Simulation summary

Q: What does LDA give for a sheet of Bi2Sb2S3Te3 (remark: doubtful)?
A: The ionization energy is 6.16 eV.

Q: What does PBEsol give for ordered Ga₀.₅Al₀.₅N(110) [P4/mmm] (slab thickness = 8.3 Å)?
A: The ionization energy is 4.40 eV.

Task: estimate the rVV10 result for a two-dimensional crystal of orthorhombic germanium(II) sulfide [Pnma] (3-layer-thick film).
Answer: ionization energy 5.12 eV
Experiment gives GeS (orthorhombic (GeS-type, Pnma)) an ionisation energy of 5.7 eV (photoemission).

Q: What does PBE give for β-disodium disulfide(112̄0) (slab thickness = 4.5 Å)?
A: The ionization energy is 3.52 eV.

Q: What does PBEsol0 give for the (11-20) surface of Pb4SnSe5 [R-3m] (8.6 Å film)?
A: The ionization energy is 5.14 eV.

Task: estimate the PBE result for delafossite silver aluminium oxide(112̄0) [R3̄m] (slab thickness = 4.4 Å).
Answer: ionization energy 5.29 eV

Task: estimate the PBEsol result for the (100) surface of O'3-NaNiO2 [C2/m] (5.0 Å film) (remark: doubtful: the cells may differ in a second way, such as a distortion that only some of them made, so their differences needn't come from the stated change).
Answer: ionization energy 6.47 eV

Q: What does HSE06@PBE give for the (010) surface of InGaAl2P4 [Cm] (7.9 Å film)?
A: The ionization energy is 5.99 eV.

Q: What does PBE give for anatase titanium(IV) oxide(110) (slab thickness = 6.7 Å)?
A: The ionization energy is 6.50 eV.
As measured, TiO2 (anatase, I41/amd) has an ionisation energy of 7.3 eV (valence band maximum relative to vacuum).

Task: estimate the r2SCAN result for cotunnite-type calcium difluoride(010) (slab thickness = 8.9 Å).
Answer: ionization energy 7.96 eV
In experiments on CaF2 (Fm-3m), the ionisation energy is 11.96 eV (printed as work function, Fermi energy plus half the gap).

Q: What does HSE06@PBE give for a two-dimensional crystal of 1T-stannic sulfide (2-layer-thick film)?
A: The ionization energy is 7.28 eV.
Measurements on SnS2 (P-3m1) find an ionisation energy of 6.54 eV.

Task: estimate the r2SCAN+D3(BJ) result for a two-dimensional crystal of WSeTe [P3̄m1] (3-layer-thick film) (remark: doubtful).
Answer: ionization energy 4.25 eV

Task: estimate the HSE06 result for a two-dimensional crystal of ordered AlSe₀.₅S₀.₅ [P6₃mc] (2-layer-thick film) (remark: doubtful).
Answer: ionization energy 6.34 eV

Q: What does PBE give for MgInAlO₄(112̄0) [R3m] (slab thickness = 6.6 Å)?
A: The ionization energy is 5.84 eV.

Task: estimate the r2SCAN result for a two-dimensional crystal of boron nitride [P6̄m2] (3-layer-thick film).
Answer: ionization energy 6.01 eV

Q: What does HSE06 give for ordered AlAs₀.₅Sb₀.₅(112̄0) [P3m1] (slab thickness = 12.5 Å)?
A: The ionization energy is 5.31 eV.

Task: estimate the HSE06 result for a two-dimensional crystal of BiSbSeTe₂ [R3m] (3-layer-thick film) (remark: doubtful).
Answer: ionization energy 5.77 eV

Task: estimate the HSE06@PBE result for ordered ZnS₀.₅Te₀.₅(112̄0) [R3m] (slab thickness = 6.1 Å).
Answer: ionization energy 6.06 eV

Task: estimate the PBE result for a slab model of the (010) surface of ordered Sc₀.₅In₀.₅N (≈9 Å thick, Sc → Al substitution at the outermost Sc sites).
Answer: ionization energy 4.71 eV

Task: estimate the r2SCAN result for ordered Ga₀.₅Al₀.₅As(010) [Cm] (slab thickness = 8.0 Å).
Answer: ionization energy 5.63 eV

Task: estimate the HSE06@PBE result for a sheet of In4Se3S [Cm] (2 layers) (remark: doubtful).
Answer: ionization energy 6.06 eV

Task: estimate the HSE06@PBE result for aluminium nitride(001) [Fm3̄m] (slab thickness = 6.1 Å).
Answer: ionization energy 5.70 eV
When AlN (P63mc) is measured, the ionisation energy is 9.5 eV (air-exposed epitaxial film, unchanged after sputter and anneal, synchrotron ARUPS).

Task: estimate the PBE+D3(BJ) result for a sheet of WS2 [P63/mmc] (1 layer).
Answer: ionization energy 5.65 eV
In experiments on WS2 (R3m), the ionisation energy is 5.74 eV (film, 1 layer).

Task: estimate the PBEsol+D3(BJ) result for a two-dimensional crystal of ordered SnS₁.₅Se₀.₅ [Cm] (1 layer thick) (remark: doubtful).
Answer: ionization energy 6.25 eV